First-principles data

Calculations on ordered PbS₀.₅Se₀.₅ (Pmm2) with PBEsol yield a formation energy of -0.5 eV per atom.
Calculations on Al1 B5 N6 (P6̄2m) with LDA yield a volume of 9 Å³ per atom.
With PBE, we obtain for ZnSnF6 (Pm) a shortest distance from Zn to its first shell of neighbours of 1.839 Å and a longest distance from Zn to its first shell of neighbours of 2.109 Å.
With PBE, we obtain for Mo4Cr2CN (P-3m1) (remark: doubtful) a density of 8.455 g/cm³, a mean distance to the nearest neighbour of 2.248 Å, a lattice constant a of 2.969 Å, a lattice constant c of 13.22 Å and a mean distance from the Mo site to its 3 nearest neighbours of 2.104 Å.
Calculations on ordered Cd₀.₇₅Hg₀.₂₅S₀.₅Se₀.₅ (P3m1) with PBE yield a density of 5.636 g/cm³, a mean distance to the nearest neighbour of 2.610 Å, a lattice constant a of 4.295 Å, a lattice constant c of 14.02 Å and a mean distance from the Hg site to its 4 nearest neighbours of 2.683 Å.
Calculations on O5 Ta2 (Cmmm) (uniaxial strain ε = +1.5% along [001]) with MACE-MPA-0 (machine-learned potential) yield a volume of 14 Å³ per atom. Measurements on unstrained O5 Ta2 (Pmmm) find a volume of 12.73 Å³/atom (diffraction).
With rev-vdW-DF2, we obtain for Ga2 Ge2 Te5 (P3̄m1) (under biaxial strain of -2% in the (0001) plane) a lattice constant a of 4.039 Å, a lattice constant c of 16.94 Å, a density of 6.400 g/cm³, a mean distance to the nearest neighbour of 2.820 Å, a shortest distance from Ga to its first shell of neighbours of 2.722 Å and a longest distance from Ga to its first shell of neighbours of 3.073 Å.
With PBE, we obtain for Mo1 O4 Zr1 (P2₁) (uniaxial strain ε = +1.5% along [001]) a density of states within about 0.4 eV of the Fermi level of 0.393 states/eV per atom.